topaz (Al2SiO4F2), at a temperature of 300 K by r2SCAN meta-GGA → κ_ph 25 W/m-K, lattice thermal conductivity κ_pure of isotopically pure material 25 W/m-K, κ_L at 100 nm grain size 13 W/m-K, lattice thermal diffusivity α_L 9.0 mm²/s, volumetric heat capacity at constant volume 2.77 MJ/(m³ K), heat-capacity-weighted phonon–phonon linewidth in per cent of frequency 0.63; vs experiment: thermal conductivity = 23.4 W/(m K) (topaz, 273 K, mineral)
RbGaPH [No. 156], at a temperature of 300 K by r2SCAN meta-GGA → κ_ph 2.8 W/m-K, lattice thermal conductivity κ_pure of isotopically pure material 2.9 W/m-K, κ_L at 100 nm grain size 2.3 W/m-K, lattice thermal diffusivity α_L 1.9 mm²/s, volumetric heat capacity at constant volume 1.48 MJ/(m³ K), heat-capacity-weighted phonon–phonon linewidth in per cent of frequency 2.6
AgCu2PSe4 [I-42m], at 300 K by r2SCAN meta-GGA → κ_ph ∥ a 0.73 W/m-K, lattice contribution to the b-axis thermal conductivity 0.73 W/m-K, κ_lat (c axis) 0.49 W/m-K
ferroelectric LiNbO3, at a temperature of 300 K by r2SCAN meta-GGA → κ_ph 4.6 W/m-K, lattice thermal conductivity κ_pure of isotopically pure material 4.6 W/m-K, κ_L at 100 nm grain size 3.7 W/m-K, lattice thermal diffusivity α_L 1.5 mm²/s, volumetric heat capacity at constant volume 2.97 MJ/(m³ K), heat-capacity-weighted phonon–phonon linewidth in per cent of frequency 3.0; vs experiment: thermal conductivity = 4.6 W/(m K)
Rb2ZrAs2S6 [P-3], at 300 K by r2SCAN+rVV10 → κ_ph 1.1 W/m-K, lattice thermal conductivity κ_pure of isotopically pure material 1.1 W/m-K, κ_L at 100 nm grain size 0.92 W/m-K, lattice thermal diffusivity α_L 0.76 mm²/s, volumetric heat capacity at constant volume 1.42 MJ/(m³ K), heat-capacity-weighted phonon–phonon linewidth in per cent of frequency 3.7
NiCoGaO4 [No. 91], at a temperature of 300 K by r2SCAN+U → κ_ph ∥ a 48 W/m-K, lattice contribution to the b-axis thermal conductivity 48 W/m-K, κ_lat (c axis) 48 W/m-K
LiCrP2O7 [No. 4], at a temperature of 300 K by r2SCAN+U → κ_ph ∥ a 7.1 W/m-K, lattice contribution to the b-axis thermal conductivity 5.7 W/m-K, κ_lat (c axis) 5.7 W/m-K
Ca2Nb2O7 [No. 4], at a temperature of 600 K by r2SCAN meta-GGA → κ_ph 1.8 W/m-K, lattice thermal conductivity κ_pure of isotopically pure material 1.8 W/m-K, κ_L at 100 nm grain size 1.7 W/m-K, lattice thermal diffusivity α_L 0.58 mm²/s, volumetric heat capacity at constant volume 3.02 MJ/(m³ K), heat-capacity-weighted phonon–phonon linewidth in per cent of frequency 6.5
LaY7O12 [No. 15], at a temperature of 600 K by r2SCAN meta-GGA → κ_ph 4.1 W/m-K, lattice thermal conductivity κ_pure of isotopically pure material 4.1 W/m-K, κ_L at 100 nm grain size 2.9 W/m-K, lattice thermal diffusivity α_L 1.6 mm²/s, volumetric heat capacity at constant volume 2.56 MJ/(m³ K), heat-capacity-weighted phonon–phonon linewidth in per cent of frequency 3.4
BiVO4 [Pbcn], at 300 K by r2SCAN meta-GGA → κ_ph ∥ a 1.5 W/m-K, lattice contribution to the b-axis thermal conductivity 0.84 W/m-K, κ_lat (c axis) 1.7 W/m-K; vs experiment: BiVO4 (C2/c): thermal conductivity = 1.74 W/(m K) (polycrystal, 96% dense, 295 K, laser flash diffusivity with DSC heat capacity)
SrZnAs2O7 [P21/c], at 600 K by r2SCAN meta-GGA → κ_ph ∥ a 1.5 W/m-K, lattice contribution to the b-axis thermal conductivity 1.4 W/m-K, κ_lat (c axis) 1.3 W/m-K
Ba2CuTeO6 [No. 139], at a temperature of 300 K by r2SCAN meta-GGA → κ_ph ∥ a 4.5 W/m-K, lattice contribution to the b-axis thermal conductivity 4.5 W/m-K, κ_lat (c axis) 2.3 W/m-K
orthorhombic HoAlO3, at a temperature of 300 K by r2SCAN meta-GGA → κ_ph ∥ a 9.9 W/m-K, lattice contribution to the b-axis thermal conductivity 13 W/m-K, κ_lat (c axis) 12 W/m-K
VPt8 [No. 139], at a temperature of 600 K by r2SCAN meta-GGA (remark: metallic, and in good metals electrons carry most of the heat; the lattice part leaves out scattering by electrons, so may be too high) → κ_ph ∥ a 2.0 W/m-K, lattice contribution to the b-axis thermal conductivity 2.0 W/m-K, κ_lat (c axis) 2.5 W/m-K
MgPdPt2O6 [No. 65], at a temperature of 300 K by r2SCAN meta-GGA → κ_ph 30 W/m-K, lattice thermal conductivity κ_pure of isotopically pure material 30 W/m-K, κ_L at 100 nm grain size 14 W/m-K, lattice thermal diffusivity α_L 11 mm²/s, volumetric heat capacity at constant volume 2.69 MJ/(m³ K), heat-capacity-weighted phonon–phonon linewidth in per cent of frequency 1.0
AsSeI [No. 14], at a temperature of 600 K by r2SCAN+rVV10 → κ_ph 0.56 W/m-K, lattice thermal conductivity κ_pure of isotopically pure material 0.57 W/m-K, κ_L at 100 nm grain size 0.51 W/m-K, lattice thermal diffusivity α_L 0.41 mm²/s, volumetric heat capacity at constant volume 1.37 MJ/(m³ K), heat-capacity-weighted phonon–phonon linewidth in per cent of frequency 4.7